Calculated properties

compound  space group  method  atomic volume [Å^3/atom]  experiment
trigonal Rb3NaMn2Br8  P-3m1, #164  r2SCAN+U+rVV10  34.8  -
Ta5Nb6W  Immm  r2SCAN  17.8  -
orthorhombic LuNiSi3  Cmmm, #65  r2SCAN  15.6  -
tetragonal SrCa2Al  P4/mmm, #123  r2SCAN  36.9  -
CuSeO3  C2/m  r2SCAN+U+rVV10  13.8  CuSeO3 (P-1): volume 13.20 Å³/atom (diffraction)
monoclinic ZnCrSnF6  Cc, #9  r2SCAN+U  15.4  -
monoclinic Ba2AsSe5  Cm, #8  r2SCAN+rVV10  30.0  -
Sc5Zr3  Pmm2  r2SCAN  24.2  -
Y5NiGa2  Pbam  r2SCAN  24.9  -
orthorhombic Co2Ge  Pnma, #62  r2SCAN  11.3  -
triclinic CaLa4Cu6S10  P-1, #2  r2SCAN  19.9  -
monoclinic C7H3Li2NO4  C2/c, #15  r2SCAN+rVV10  10.4  -
Rb6I3BrCl2  C2/m  r2SCAN+rVV10  42.3  -
tetragonal Sc14MgHf  P4/mmm, #123  r2SCAN  24.9  -
monoclinic Zn4MnO5  Cm, #8  r2SCAN+U  12.1  -
orthorhombic GdTbAg2Se4  Cmm2, #35  r2SCAN  24.9  -
triclinic Mn3OF5  P1, #1  r2SCAN+U  12.3  -
monoclinic Pd7Ag3  C2/m, #12  r2SCAN  15.6  -
CrSn2F6  P-1  r2SCAN+U+rVV10  15.4  -
tetragonal SrPtGaGe2  I-4m2, #119  r2SCAN  20.2  -
tetragonal La5PtSe4  I4/mmm, #139  r2SCAN+rVV10  28.0  -
tetragonal LaNiIrAs2  P4/nmm, #129  r2SCAN  18.1  -
cubic La6Mg23Ir  Fm-3m, #225  r2SCAN  26.2  -
rhombohedral Cm4Si3S12  R3c, #161  r2SCAN  21.8  -
Nb4BSe5  C2/m  r2SCAN  19.7  -
orthorhombic Mg2Pd2In  Immm, #71  r2SCAN  18.5  -
La5Ag5Zn2  C2/m  r2SCAN  26.4  -
Tl2PtBr2Cl2  Pmm2  r2SCAN+rVV10  31.3  -
tetragonal Ti4FeGe3  I4/mcm, #140  r2SCAN  15.2  -
tetragonal BaAu4Zn2  I4/mmm, #139  r2SCAN  20.1  -
C18H15ClN2O2  P-1  r2SCAN+rVV10  9.5  -
triclinic C6H12MnN8O4  P-1, #2  r2SCAN+rVV10  9.5  volume 10.08 Å³/atom (293 K, diffraction)